Simulation summary

We ran DFT (r2SCAN) on CsF4KRb2 (space group Imm2) and found that its average volume per atom is 23 A^3/atom. We ran DFT (PBEsol) on La2Pt2SbAs (space group C2/m) and found that its E_form is -1.2 eV/atom. We ran hybrid DFT (HSE06) on Pb5Si7 (space group P3m1) and found that its calculated Eg is 0.0 eV. When GaPtV (space group P63/mmc) is calculated with hybrid DFT (HSE06) (remark: not the ground state; doubtful), the lowest zone-center optical phonon frequency (negative if imaginary) is 74.49 cm^-1. We ran hybrid DFT (HSE06) on TaVW2 (space group P2/m) and found that its average volume per atom is 16 A^3/atom. When BGa2P3 (space group I-4m2) is calculated with DFT (PBEsol) (remark: doubtful), the mean high-frequency relative permittivity is 11.21, the isotropic average of the lattice thermal conductivity tensor at 300 K is 45.38 W/m·K, the κL (⊥ c, 300 K) is 51.04 W/m·K, the κl,avg (300 K, no isotope scattering) is 47.95 W/m·K and the n∞ (orientational average) is 3.348. When CdHg4Se4Te (space group Cm) is calculated with MACE-MPA-0 (machine-learned potential) (remark: without LO-TO splitting), the highest phonon wavenumber at q = 0 (without LO–TO splitting) is 159 cm^-1. We ran hybrid DFT (HSE06) on GdAu2Si2 (space group I4/mmm) and found that its net magnetization is 1.4 μB per atom. When Al3As3GaSb (space group R3m) is calculated with SevenNet-l3i5 (machine-learned potential), the E_form is -0.4 eV/atom. We ran DD-r2SCANH on Ba2La2O5 (space group C2/m) and found that its calculated Eg is 5.0 eV. When AgCsRbSb (space group Ama2) ((001) in-plane biaxial strain of -1.5%) is calculated with GW (G₀W₀@HSE06), the calculated minimum direct band gap is 2.248 eV. We ran HSE06+D3(BJ) on TaNbPt2S6Se2 (space group Cm) (-3% biaxial strain in the (001) plane) and found that its calculated Eg is 0.0 eV. When CdF2 (space group P3m1) is calculated with r2SCAN+D3(BJ), the calculated Eg is 3.4 eV. Measurements on CdF2 (Fm-3m) find a band gap of 8.0 eV (approximate). When Bi2BrLaO4 (space group P4/mmm) (+1.6% uniaxial deformation along [100]) is calculated with vdW-DF3-opt1, the average volume per atom is 18 A^3/atom. When TaZn (space group P4/mmm) is calculated with hybrid DFT (HSE06), the calculated Eg is 0.0 eV. We ran DFT (PBEsol) on Cd3Zn2STe4 (space group R3m) and found that its harmonic mean of the directional hole effective masses is 0.168 m₀, its Voigt–Reuss–Hill shear modulus is 17.68 GPa, its VRH-averaged elastic modulus E is 47.15 GPa, its C11 is 73.96 GPa and its C12 is 33.68 GPa. We ran EAM (force field) on AlPtW (space group P4/nmm) and found that its average volume per atom is 16 A^3/atom. When Ga5P2As2Sb (space group I-4m2) is calculated with PET-OMAD-S (machine-learned potential), the K0 is 66 GPa. We ran MGGAC on H6PdRb2 (space group Fm-3m) (remark: doubtful) and found that its harmonic mean of the directional hole effective masses is 4.353 m₀. We ran DFT (r2SCAN) on N5Nb4 (space group I4/m) ((001) in-plane biaxial strain of +0.8%) and found that its unit-cell edge length a is 6.938 Å, its c is 4.262 Å, its crystallographic density Dx is 7.150 g/cc, its mean distance to the closest neighbouring atom is 2.112 Å, its minimum first-shell coordination distance d_min of Nb is 2.089 Å and its maximum first-shell bond length around niobium is 2.240 Å. Experimentally, unstrained N5Nb4 (I4/m) has a = 6.853, c = 4.27 Å (powder). When SrNi2B2N (space group I4/mmm) is calculated with DFT (r2SCAN), the E_form is -0.6 eV/atom. We ran DFT (r2SCAN) on BMg3N3 (space group P4/mmm) (+1.2% uniaxial deformation along [001]) and found that its elastic strain energy is 1.244 meV per atom and its uniaxial stress σ (positive in tension) is 3.110 GPa. When TaVIr2O8 (space group Immm) (+0.5% biaxial strain in the (001) plane) is calculated with HISS, the calculated Eg is 0.0 eV. When Hf2Li3Se6Zr (space group P-31m) is calculated with PET-OMAD-S (machine-learned potential), the average volume per atom is 19 A^3/atom. When Be2CuGaSe4 (space group I-42m) is calculated with DFT (PBEsol), the elastic Debye temperature θD is 348.4 K. We ran PBEsol+D3(BJ) on Li2O (space group Fm-3m) (+1.5% uniaxial strain along [001]) and found that its average volume per atom is 8 A^3/atom. In experiments on unstrained Li2O (Fm-3m), the volume is 8.18 Å³/atom (diffraction). We ran DFT (PBEsol) on Ag2HgSeSiTe3 (space group Cm) and found that its Voigt–Reuss–Hill shear modulus is 13.06 GPa, its VRH-averaged elastic modulus E is 35.49 GPa, its Poisson's ratio from the Hill-averaged bulk and shear moduli is 0.359, its isotropic aggregate VP is 3.023 km s⁻¹, its speed of sound (shear waves, polycrystal) is 1.419 km s⁻¹ and its elastic Debye temperature θD is 154.8 K. When As4Mg2PbSi (space group I-4) is calculated with r2SCAN+SOC, the calculated minimum direct band gap is 0.894 eV. We ran DFT (PBEsol) on S4Sc2Sr (space group I422) and found that its E_form is -1.8 eV/atom. We ran DFT-LDA on Rb2ZnGeTe4 (space group I-42m) and found that its Voigt–Reuss–Hill shear modulus is 12.47 GPa, its VRH-averaged elastic modulus E is 31.82 GPa, its C11 is 39.18 GPa, its C12 is 16.08 GPa and its C13 is 11.28 GPa. When 4H-Ag (space group P63/mmc) ((0001) in-plane biaxial strain of +1%) is calculated with DFT (r2SCAN) (remark: without LO-TO splitting), the highest phonon wavenumber at q = 0 (without LO–TO splitting) is 168 cm^-1. When FeGa (space group Cmcm) is calculated with hybrid DFT (HSE06) (remark: not the ground state), the average volume per atom is 14 A^3/atom. In the lab, FeGa (R-3m) shows a volume of 13.33 Å³/atom (diffraction).